DFT (PBE) gives L12 MnPt3 (spins alternating (111) planes) a density of states N(E) averaged over approximately EF ± 0.4 eV of 0.984 states/eV per atom and a maximum site-projected spin moment of 3.691 Bohr magnetons. As measured, MnPt3 (Cu3Au type, Pm-3m) has an ordered moment of 3.6 μB (for Mn, 77 K, neutron diffraction and magnetization).
DFT (PBE) gives monoclinic IrCoNi2Si8 (Cm, monoclinic) a density of states N(E) averaged over approximately EF ± 0.4 eV of 0.210 states/eV per atom.
DFT-LDA gives orthorhombic ZrNb3O8 (Pmmm, orthorhombic) a density of states N(E) averaged over approximately EF ± 0.4 eV of 0.491 states/eV per atom.
r2SCAN meta-GGA predicts that trigonal Al6NP3Sb2 (P3m1, trigonal) has a density of states N(E) averaged over approximately EF ± 0.4 eV of 0.075 states/eV per atom.
DFT (PBE) predicts that FeCr2S4 (Fd-3m) (at 5 GPa) has a density of states N(E) averaged over approximately EF ± 0.4 eV of 0.473 states/eV per atom, a degree of spin polarisation around EF of 80.83 % and a maximum site-projected spin moment of 2.860 Bohr magnetons. Experimentally, FeCr2S4 (Fd-3m) at ambient pressure has an ordered moment of 4.2 μB (powder, for Fe, neutron diffraction).
DFT (PBE) gives orthorhombic LiNiP (Pnma, orthorhombic) a density of states N(E) averaged over approximately EF ± 0.4 eV of 0.437 states/eV per atom.
r2SCAN meta-GGA predicts that monoclinic SnSi5C4Ge2 (Cm, monoclinic) has a density of states N(E) averaged over approximately EF ± 0.4 eV of 0.075 states/eV per atom.
DFT (PBE) gives Ruddlesden-Popper Sr3Mo2O7 (-2% biaxial strain in the (001) plane) a density of states N(E) averaged over approximately EF ± 0.4 eV of 0.378 states/eV per atom and an avg. in-plane stress (+ = tension) of -6.303 GPa.
DFT (PBEsol) gives WTiO4 (P2/c) (remark: doubtful: the average over energy may be far from the value at the Fermi level itself, and can even change the other way) a density of states N(E) averaged over approximately EF ± 0.4 eV of 0.328 states/eV per atom.
DFT (PBEsol) predicts that trigonal In6Sb5N (P31m, trigonal) (-3.6% biaxial strain in the (0001) plane) has a density of states N(E) averaged over approximately EF ± 0.4 eV of 0.156 states/eV per atom, an E_strained − E_unstrained of 27.11 meV atom⁻¹ and an avg. in-plane stress (+ = tension) of -3.981 GPa.
DFT (PBE) predicts that cubic Mo4InSe8 (F-43m, cubic) (remark: doubtful) has a density of states N(E) averaged over approximately EF ± 0.4 eV of 0.393 states/eV per atom and a degree of spin polarisation around EF of -17.26 %.
DFT (PBE) gives monoclinic Mg6CoNi2 (P2, monoclinic) (+2% biaxial strain in the (001) plane) a density of states N(E) averaged over approximately EF ± 0.4 eV of 0.660 states/eV per atom, a degree of spin polarisation around EF of -27.54 % and a maximum site-projected spin moment of 1.090 Bohr magnetons.